DFT results

## luzonite Al0.25Ga0.75As
PET-OMAD-S (machine-learned potential) results
V/N: 22.8 Å^3/atom

## CrPdOSe (space group Pm, #6), uniaxial strain ∥ [001]: -0.8%
SevenNet-0 (machine-learned potential) results
remark: doubtful: it relaxed to a cell whose proportions differ from the given one's by over 8%
V/N: 15.6 Å^3/atom

## Hf6Ni16Si7 (space group Fm-3m, #225)
PBE results
V/N: 12.8 Å^3/atom

## HgZnSeTe (space group Pmm2)
Stillinger-Weber (force field) results
V/N: 28.0 Å^3/atom

## BaPd2P2 (space group P4/mmm, #123)
PET-OMat-S (machine-learned potential) results
V/N: 21.3 Å^3/atom

## ordered In0.5Ga0.5Sb0.5As0.5 (space group Cm, #8)
revPBE+D3(BJ) results
V/N: 28.3 Å^3/atom

## FeBiSb (space group P21/c, #14)
PBE results
V/N: 22.3 Å^3/atom

## Ti4CN3 (space group C2/m, #12), uniaxial strain ∥ [100]: -0.8%
GFN1-xTB (tight binding) results
V/N: 9.3 Å^3/atom

## Cs2O (space group R-3m, #166), -2% biaxial strain parallel to (0001)
PBE results
V/N: 38.2 Å^3/atom
experiment: unstrained Cs2O (R-3m): volume = 33.10 Å³/atom (diffraction)

## ordered Ga0.5Al0.5P0.25As0.75 (space group P-4m2, #115)
PBEsol results
V/N: 22.2 Å^3/atom

## Mg2CuO3 (space group Immm)
SevenNet-l3i5 (machine-learned potential) results
V/N: 9.7 Å^3/atom

## ordered Ga0.75Al0.25Sb0.25P0.25As0.5 (space group Pm, #6), -0.75% biaxial strain parallel to (001)
GFN1-xTB (tight binding) results
V/N: 23.9 Å^3/atom

## TiPdSi2 (space group Pmn21, #31), uniaxial strain ∥ [001]: -0.5%
PBEsol results
V/N: 14.1 Å^3/atom

## rock-salt SnAs (space group Fm-3m), at 3 GPa
r2SCAN results
V/N: 22.8 Å^3/atom

## ordered PtGe0.125Si0.875 (space group Pm, #6), -0.75% biaxial strain parallel to (010)
PET-OMat-S (machine-learned potential) results
V/N: 15.4 Å^3/atom

## CSi2N4 (space group P21/m), +2% uniaxial strain along [010]
LDA results
V/N: 9.0 Å^3/atom

## Bi2Te (space group P-3m1, #164), +0.75% biaxial strain parallel to (0001)
GFN1-xTB (tight binding) results
V/N: 31.7 Å^3/atom

## CuZr (space group Cm, #8)
MACE-MPA-0 (machine-learned potential) results
V/N: 17.8 Å^3/atom

## Rh3PtNi2Al6 (space group P4mm, #99), -2.25% biaxial strain parallel to (001)
AM05 results
V/N: 12.7 Å^3/atom

## spinel CuV2S4, under 4.5 GPa pressure
PET-OMat-S (machine-learned potential) results
V/N: 16.3 Å^3/atom

## perovskite RbMnF3
PBEsol results
V/N: 14.9 Å^3/atom

## Sb2S3 (space group Pnma, #62)
PBE+D3(BJ) results
V/N: 23.4 Å^3/atom
experiment: volume = 24.33 Å³/atom (225 K, diffraction)

## La2CoSnO6 (space group P4/mmm, #123), under 9 GPa pressure
PET-OMat-S (machine-learned potential) results
V/N: 12.4 Å^3/atom

## BaSrSb4O12 (space group P2/m)
MACE-MPA-0 (machine-learned potential) results
V/N: 15.7 Å^3/atom